Calculations on YScAl₂N₄ (space group C2/m) ((010)-plane biaxial strain: +1.2%) with DFT-PBEsol yield a mean atomic volume of 11 A^3/atom.
Calculations on SrCa₂NSb (space group P4/mmm) with GLLB-SC yield a hole eff. mass (directional harmonic avg.) of 0.264 m_0.
Calculations on Ba₂CoZnO₂Se₂ (space group P3m1) with DFT-r2SCAN (remark: not the ground state) yield a min. optical phonon freq. at Γ (imag. as negative) of 49.82 1/cm.
When unstrained AlAs (F-43m) is measured, the smallest direct gap is 3.0 eV (298 K). Calculations on WZ AlAs (-3.6% axial strain along [0001] at fixed cross-section) with DFT-HSE06 yield a calculated smallest valence-to-conduction band gap at the same k-point of 2.202 eV.
With PET-OMAD-S (machine-learned potential), we obtain for PbLaAgSeTe₂ (space group Cmcm) an E_f of -0.8 eV/atom.
Calculations on Mg2CdZn3Te6 (space group P3m1) (+2.4% biaxial strain in the (0001) plane, other dimensions held) with DFT (LDA) yield an energy difference ΔE with respect to the unstrained lattice of 11.28 meV per atom and a direction-averaged in-plane stress σip (positive for tension) of 2.350 GPa.
Experimentally, unstrained AgAlTe2 (I-42d) has a volume of 29.31 Å³/atom (diffraction). Calculations on chalcopyrite AgAlTe₂ (under uniaxial strain of -0.8% in the [110] direction) with DFT-r2SCAN yield a mean atomic volume of 31 A^3/atom.
Calculations on CsSnFBr₂ (space group P2₁/m) with vdW-DF2 yield a conduction-band effective mass of 0.61 m_0.
Calculations on BeMg₂Zn₂Te₅ (space group R3m) (under uniaxial strain of +2.4% in the [11̄00] direction) with DSH yield a calculated smallest valence-to-conduction band gap at the same k-point of 3.026 eV.
With PET-MAD-S 1.6 (machine-learned potential), we obtain for LaCdSi2 (space group P-3m1) a bulk elastic modulus of 69 GPa.
With DFT-r2SCAN, we obtain for ordered In₀.₈Al₀.₂Sb₀.₄P₀.₆ (space group Cm) a conduction-band effective mass of 0.07 m_0.
Measurements on K2PdBr4 (P4/mmm) find a formation enthalpy of -938.1 kJ/mol (298 K). With MACE-MPA-0 (machine-learned potential), we obtain for K₂PdBr₄ (space group I4/mmm) an E_f of -1.3 eV/atom.